Computed values

Q: What does r2SCAN+rVV10 give for the (201) surface of Sb4TeSe5 (P21/m)?
A: The surface energy per unit area is 0.28 J/m^2.

Task: estimate the r2SCAN+U result for MnTiGeO5 (Pnnm).
Answer: formation energy -2.42 eV/atom

Q: What does r2SCAN+rVV10, from the Fermi surface give for cubic Sb₅Se₈ (F-43m)?
A: The mean free-carrier plasma frequency ω_pl is 1.12 eV.

Task: estimate the r2SCAN+rVV10 result for KRaHgAs (F-43m).
Answer: calculated E_gap 0.99 eV

Q: What does r2SCAN+U, of the electrons alone, at long wavelengths give for NbVO5 (Cc)?
A: The n is 2.180 and the birefringence magnitude is 0.185.

Task: estimate the DFT-r2SCAN result for hexagonal Nb₃LaO₆ (P-62m).
Answer: magnetic moment 0.00 Bohr magnetons per atom

Task: estimate the r2SCAN+rVV10 result for orthorhombic Ga₂MgGeN₄ (Pmn2₁).
Answer: volumetric mass density 5.27 g/cc, energy relative to competing phases 4 meV per atom and crystal binding energy relative to isolated atoms 4.62 eV/atom

Q: What does DFT-r2SCAN give for cubic ordered Ga₀.₇₅Al₀.₂₅N (P-43m) (temperature: 300)?
A: The c-axis phonon thermal conductivity κ_ph at T = 300 K (Boltzmann transport equation, r²SCAN meta-GGA) is 126.66 W m⁻¹ K⁻¹.

Task: estimate the r2SCAN+rVV10 result for spinel CdAl2S4 (Fd-3m).
Answer: magnetic moment 0.00 Bohr magnetons per atom

Task: estimate the r2SCAN, quasi-harmonic to first order result for Ba4Mo6O19 (I23).
Answer: average linear CTE at 300 K (r2SCAN) 5.7 ppm/K, r2SCAN average linear TEC in the range 300–1000 K 6.7 ppm/K, r2SCAN-calculated mean Grüneisen constant at 300 K 0.89 and r2SCAN thermal pressure coefficient at 300 K 1.95 MPa/K

Q: What does DFT-r2SCAN give for β-Y2Si2O7 (C2/m)?
A: The modulus of rigidity is 62.4 GPa and the Young's modulus is 164 GPa.
Measurements on it find a shear modulus of 65 GPa and a Young's modulus of 188 GPa (beta (type C), ceramic, 300 K, nanoindentation).

Task: estimate the DFT-r2SCAN result for TiAuTl (F-43m) (temperature: 300).
Answer: c-axis phonon thermal conductivity κ_ph at T = 300 K (Boltzmann transport equation, r²SCAN meta-GGA) 8.29 W m⁻¹ K⁻¹

Q: What does r2SCAN+rVV10 give for Ba2Hf2(O2)F10 (C2/m)?
A: The magnetic moment is 0.00 Bohr magnetons per atom.

Q: What does DFT-r2SCAN give for CaGdCo4As4 (P4/mmm)?
A: The V/N is 16.0 Å³/atom.

Q: What does DFT-r2SCAN give for Ta5Pd3Se (P4/nmm)?
A: The formation energy is -0.42 eV/atom.

Q: What does r2SCAN with independent particles and G0W0's gap, at 589 nm give for orthorhombic AlSbO₄ (Cmm2) (gap: G0W0, wavelength: 589, thickness: 500)?
A: The sub-direct-gap refractive index n(589 nm) is 1.84 and the refractive-index anisotropy Δn at 589 nm (when below the direct energy gap) is 0.079.

Task: estimate the DFT-r2SCAN result for tetragonal Ni₂Ti₂GeSi (P-4m2) (temperature: 300).
Answer: phonon thermal conductivity κ_ph in the direction where it is highest, from the Boltzmann equation with r2SCAN at 300 K 25.41 W m⁻¹ K⁻¹, average lattice thermal conductivity κ_L at 300 K without isotope scattering (Boltzmann transport equation, r2SCAN) 27.98 W m⁻¹ K⁻¹, fractional four-phonon contribution to the inverse lifetime of heat-carrying phonons at 300 K from Boltzmann transport theory at the r2SCAN level 3.1 %, Λ at κ_cum/κ_L = 0.5 (r2SCAN phonon BTE, 300 K) 55.7 nm, κ_lat along the a axis at 300 K from the phonon Boltzmann equation in r2SCAN 25.41 W m⁻¹ K⁻¹ and κ_lat,b (300 K, BTE, r2SCAN) 25.41 W m⁻¹ K⁻¹

Q: What does r2SCAN, of the electrons alone, at long wavelengths give for Tl2InSbSe4 (R-3m)?
A: The birefringence magnitude is 0.232 and the n is 3.873.

Task: estimate the DFT-HSE06 result for t-HfO₂.
Answer: κ_ph at 300 K along the most thermally conductive direction, from the BTE at the HSE06 level 4.32 W m⁻¹ K⁻¹

Task: estimate the PBEsol, with HSE06's band energies result for trigonal Sn₄Ba₂Te₅S (P-3m1) (carriers: both).
Answer: acoustic phonon contribution to electron resistivity (to the nearest 5%) 0.00 %, electron density-of-states effective mass (HSE06) 0.28 m_0, μ_p along the axis of maximum hole mobility, from full matrix elements 430 cm²/Vs, μ_p in the basal plane of a uniaxial (tetragonal, trigonal or hexagonal) crystal 430 cm²/Vs, μ_p ∥ c (uniaxial crystal) 18 cm²/Vs and μ(m*_DOS/m_0)^(3/2) for holes 33 cm²/Vs

Q: What does r2SCAN+rVV10 give for tetragonal Sn₂Ba₃O₅S₂ (I4/mmm)?
A: The conduction-band density of states effective mass is 0.25 m_0, the hole DOS mass is 4.88 m_0, the minimum energy separation to the next conduction band for states near the CBM is 2.11 eV, the electron effective mass in the lightest direction is 0.18 m_0, the electron effective mass in the heaviest direction is 0.30 m_0 and the energy separation between the CBM and the opposite-spin conduction band edge is 0.00 eV.

Task: estimate the DFT-r2SCAN result for cubic Pt₄ScPr (F-43m).
Answer: bulk modulus B 169 GPa

Task: estimate the DFT-r2SCAN result for WC-type TaN.
Answer: formation energy -1.33 eV/atom
Measurements on TaN (hexagonal) find a formation enthalpy of -251 kJ/mol, or -1.3 eV/atom (298 K).

Task: estimate the DD-RSH-CAM with spin-orbit coupling result for orthorhombic SnMg₂GeN₄ (Pmn2₁).
Answer: calculated minimum direct energy gap less the fundamental gap with the dielectric-dependent range-separated hybrid DD-RSH-CAM 0.00 eV